Calculated properties

[PBEsol] CoPd2 intermetallic (space group Cmcm, no. 63), spins parallel: magnetic moment = 0.89 μB/atom
[HSE06] iron thiochromite (FeCr2S4) (space group Fd-3m, no. 227), +1% uniaxial strain along [001]: magnetic moment = 0.29 μB/atom [experimental value: unstrained FeCr2S4 (spinel, Fd-3m): saturation moment per atom 0.214 μB]
[PBEsol] Fe3In4 intermetallic (space group C2/m, no. 12), at 12 GPa: magnetic moment = 0.00 μB/atom
[LDA+SOC] Heusler NbCo2Al, -0.5% uniaxial strain along [001]: magnetic moment = 0.43 μB/atom [experimental value: unstrained NbCo2Al (Fm-3m): saturation moment per atom 0.338 μB (at 4.2 or 5 K)]
[HISS] strontium cobalt fluoride SrCoF6 (space group R-3m, no. 166) (remark: doubtful: the run may have ended in a false, metastable or unconverged electronic or spin state): magnetic moment = 0.38 μB/atom
[mBEEF] CoNi3Cu2 (space group P3m1): magnetic moment = 0.62 μB/atom
[PBEsol+SOC] FeCoPt intermetallic (space group P63/mmc, no. 194), at 1.5 GPa: magnetic moment = 1.60 μB/atom
[PBEsol] CoPtAgAl3 intermetallic (space group I4/mmm, no. 139): magnetic moment = 0.13 μB/atom
[PBEsol] Ru3Co4Ga intermetallic (space group P4/mmm, no. 123), on the lattice of Fe3Co4Ga: magnetic moment = 0.86 μB/atom
[r²SCAN+rVV10] Co3Mn intermetallic (space group P-6m2, no. 187): magnetic moment = 2.19 μB/atom [experimental value: Co0.75Mn0.25 (alloy, Fm-3m): saturation moment per atom 0.5 μB (magnetisation)]
[r2SCAN] manganese monoselenide (MnSe) (space group P-3m1, no. 164), +2% biaxial strain in the (0001) plane: magnetic moment = 0.00 μB/atom
[HISS] IrCo5Ag2 intermetallic (space group Amm2, no. 38), -0.5% uniaxial strain along [001]: magnetic moment = 1.34 μB/atom
[HSE06] nickel vanadium oxide NiVO4 (space group Imma, no. 74), -2.4% biaxial strain in the (001) plane: magnetic moment = 0.17 μB/atom
[r2SCAN] TiCoPtZn (space group F-43m) (remark: not the ground state): magnetic moment = 0.26 μB/atom
[PBEsol+U+D3(BJ)-ATM] plutonium(III) fluoride (PuF3) (space group P63/mmc, no. 194): magnetic moment = 1.25 μB/atom
[r2SCAN] cerium silver gold silicide Ce2AgAuSi2 (space group P3m1, no. 156): magnetic moment = 0.35 μB/atom